First-principles data

MS1 run on Y2TaNbSi2 (P-4m2) finished: atomic volume = 20.7 Å3/atom
HSEsol run on Co4Ir3 (R3m, #160), +1% uniaxial strain along [1-100] finished: theoretical E_g = 0.00 eV
HSE run on NbMoCr3C2 (Cm), +1% uniaxial strain along [001] finished: theoretical E_g = 0.00 eV
HSE run on Cu4AlGa2BS8 (C2), -1% biaxial strain in the (001) plane finished: maximum distance from B to its first-shell neighbors = 1.958 Å
r²SCAN run on NbPd2 (Immm) finished: lattice constant a = 2.831 Å, b lattice parameter = 3.924 Å, cell parameter along the c axis = 8.412 Å, mass density = 10.86 g/cc, mean NN distance = 2.795 Å, shortest Nb nearest-neighbour distance = 2.795 Å
HSE run on Cu3SrGe4O12 (Im-3, #204) finished: atomic volume = 9.6 Å3/atom
LDA run on AlMo3Nb3Ta (R3, #146) finished: D(E) averaged from about 0.2 eV below to about 0.2 eV above E_F = 0.623 states/eV per atom
GGA-PBEsol run on Zr2Hf2O (P4/mmm, #123) finished: theoretical E_g = 0.00 eV
HSE run on In4Pd2CaSrSi2 (C2, #5) finished: atomic volume = 22.3 Å3/atom
PET-MAD-S 1.6 (machine-learned potential) run on Ni2PdCoSi4 (Pm, #6), +1.5% biaxial strain in the (001) plane finished: strain energy per atom = 4.843 meV per atom, mean in-plane stress (negative in compression) = 3.896 GPa
r²SCAN run on Nb5B6 (Cmmm, #65) finished: lattice constant a = 3.154 Å, b lattice parameter = 22.79 Å, cell parameter along the c axis = 3.304 Å, mass density = 7.402 g/cc, mean NN distance = 2.098 Å, shortest Nb nearest-neighbour distance = 2.371 Å
r²SCAN run on CuMo4GeC2 (P-6m2, #187) finished: stiffness matrix element C33 = 278.2 GPa, stiffness matrix element C44 = 95.48 GPa, VRH Poisson's ratio = 0.323, polycrystalline P-wave velocity = 6.204 km s⁻¹, shear sound speed (polycrystalline) = 3.171 km s⁻¹, Debye temperature derived from elastic moduli = 449.5 K
GGA-PBEsol run on GaInAg2Pt4 (P4/mmm, #123), +2% biaxial strain in the (001) plane finished: theoretical E_g = 0.00 eV
r²SCAN run on TaYN2O (Fmmm, #69) (remark: doubtful: it includes the strain energy of another functional's geometry) finished: E_form = -2.13 eV per atom
r²SCAN run on Nb2Cu3Ir (P63/mmc) finished: theoretical E_g = 0.00 eV
PET-MAD-S 1.6 (machine-learned potential) run on Pd7Mo (I4/mmm, #139), -0.75% biaxial strain in the (100) plane finished: strain energy per atom = 1.130 meV per atom, mean in-plane stress (negative in compression) = -1.645 GPa
PBEsol+D3(BJ) run on Cd2HgS2Se (I4mm, #107) (remark: doubtful: it includes the strain energy of another functional's geometry) finished: E_form = -0.43 eV per atom
GGA-PBEsol run on AgNiPt4 (P4/mmm, #123), spins alternating (110) planes finished: magnetic moment per atom = 0.00 μB/atom
PET-OMat-S+D3(BJ) (machine-learned potential) run on FeBaTeO6 (P312, #149) finished: stiffness matrix element C44 = 31.69 GPa, VRH Poisson's ratio = 0.413, polycrystalline P-wave velocity = 4.702 km s⁻¹, shear sound speed (polycrystalline) = 1.806 km s⁻¹, Debye temperature derived from elastic moduli = 246.1 K
r2SCAN+D3(BJ) run on trigonal Se (P3_121, #152) finished: mass density = 4.854 g/cc, mean NN distance = 2.384 Å, lattice constant a = 4.317 Å, cell parameter along the c axis = 5.021 Å, shortest Se–X distance (X any atom) = 2.384 Å [measured: density = 4.79 g/cm³ (metallic, 298 K), a = 4.36 Å (hexagonal, 298 K)]
r²SCAN run on ZrLa2MgO6 (R-3, #148), +1.5% biaxial strain in the (0001) plane, other dimensions held finished: electron effective mass m* = 2.18 m_0
r2SCAN+rVV10 run on ZnP2 (R3m, #160), on the lattice of HgP2 finished: mean NN distance = 2.588 Å, mean bond length between the Zn site and its 12 nearest neighbours = 3.444 Å
HSE run on HgAt2 (I-42d) finished: theoretical smallest direct gap = 1.724 eV, directional harmonic mean hole mass ⟨1/m_h*⟩⁻¹ = 0.509 m_0, shear modulus (VRH average) = 3.21 GPa, VRH Young's modulus = 7.88 GPa, stiffness matrix element C11 = 7.28 GPa, stiffness matrix element C12 = 1.42 GPa
GFN1-xTB (tight binding) run on Ga5P2As2Sb (R3m, #160) finished: atomic volume = 24.3 Å3/atom
HSE run on Lu4Si3GeO14 (R-3m) finished: onset energy of strong light absorption (abs. coeff. 10/μm) = 7.582 eV, R at 589 nm = 9.396 %, refractive index at 589 nm = 1.884, optical extinction coefficient at a wavelength of 589 nm = 0.000, refractive index at 193 nm = 2.153, optical extinction coefficient at a wavelength of 193 nm = 0.000
HSE run on ScPt6Ag (P4/mmm) finished: theoretical E_g = 0.00 eV
HSE06+D3 run on C3H12GaN (R3m, #160), at 2 GPa finished: lattice constant a = 8.721 Å, cell parameter along the c axis = 6.289 Å, mass density = 1.586 g/cc, mean NN distance = 1.221 Å, shortest H nearest-neighbour distance = 1.089 Å, maximum distance from H to its first-shell neighbors = 1.555 Å [measured: C3H12GaN (R3m) at ambient pressure: a = 9.297, c = 6.665 Å (150 K, diffraction)]
r²SCAN run on Mo2Ir3Au3 (Pmmn) finished: D(E) averaged from about 0.4 eV below to about 0.4 eV above E_F = 0.773 states/eV per atom
r²SCAN run on Sn2LaKO6 (P4/mmm, #123), +2.4% uniaxial strain along [100], other dimensions held finished: mean NN distance = 2.200 Å, shortest O nearest-neighbour distance = 2.013 Å, maximum distance from O to its first-shell neighbors = 2.096 Å
PBEsol+D3 run on C4H15B11Br6Pb (P-1, #2) finished: theoretical smallest direct gap = 3.675 eV
GGA-PBEsol run on AlGa6Mg (P4/mmm, #123), at 7.5 GPa finished: atomic volume = 15.8 Å3/atom
r²SCAN run on MoNb2Ti (Immm, #71) finished: D(E) averaged from about 0.2 eV below to about 0.2 eV above E_F = 1.131 states/eV per atom, mean Fermi velocity ⟨v_F⟩ = 3.940 10⁵ m/s